First-principles data

MACE-MPA-0 (machine-learned potential) predicts that wurtzite ZnO has a volume of 12.4 Å³/atom. In the lab, it shows a volume of 11.80 Å³/atom (diffraction). LAK predicts that rhombohedral CuFe (#166) has a net moment of 1.41 μB/atom. Experiment gives CuFe (alloy, Fm-3m) a saturation moment per atom of 1.162 μB (0 K, saturation magnetization). r2SCAN gives marcasite-type RuP2 (+3% strain applied along the [100] axis) a mean electron mass of 0.59 m_e. PBEsol predicts that In2GaAlN4 (P3m1) (+1.2% uniaxial strain along [0001]) has a hole mass (harmonic mean over directions) of 0.225 m_e, an energy relative to the unstrained cell of 1.519 meV/atom and a uniaxial stress, positive in tension of 3.208 GPa. GFN1-xTB (tight binding) predicts that InB7P8 (Pmm2) (at 6 GPa) (remark: doubtful: it relaxed to a cell whose proportions differ from the given one's by over 8%) has a calculated band gap of 0.00 eV. rev-vdW-DF2 gives hexagonal VMoSe4 (#187) a net moment of 0.14 μB/atom. PET-OMat-S (machine-learned potential) gives tetragonal PtRu4 (#139) a lowest optical phonon at the zone centre (negative if imaginary) of 91.69 cm⁻¹. HSEsol predicts that a sheet of Sc2Se2Te (+2.4% biaxial strain in its plane) has a calculated band gap of 1.97 eV. HSE06 predicts that tetragonal ordered Hf0.2Zr0.8O2 (#87) (biaxial ε∥ = +1%, (100) plane) has a calculated band gap of 4.83 eV. optB88-vdW gives hexagonal ordered Ni2Si0.25Ge0.75 (#187) a density of states within about 0.4 eV of the Fermi level of 0.568 states/eV per atom. HSE06 gives tetragonal ordered PbZr0.5Ti0.5O3 (#99) (biaxial ε∥ = -2.4%, (001) plane) a calculated smallest direct gap of 3.847 eV. HSE03 gives a nanosheet of SnCrTe3 an ionization energy of 5.03 eV. WC predicts that tetragonal ordered Ca0.5Sr0.5HfO3 (#123) has a calculated smallest direct gap of 3.928 eV. PBE+D3(BJ) gives hexagonal Ga3NSe3 (#189) a lattice constant a of 7.806 Å, a lattice constant c of 3.710 Å, a density of 3.903 g/cm³, a mean distance to the nearest neighbour of 2.058 Å, a shortest distance from Ga to its first shell of neighbours of 1.849 Å and a longest distance from Ga to its first shell of neighbours of 1.849 Å. MACE-MPA-0 (machine-learned potential) predicts that orthorhombic ZrAg2BaTe4 (#35) (at p = 2 GPa) has a lowest optical phonon at the zone centre (negative if imaginary) of 16.96 cm⁻¹. GW (G0W0@PBE) predicts that ZnSiN2 (R-3m) (on the lattice of ZnGeN2) has a calculated smallest direct gap of 3.179 eV.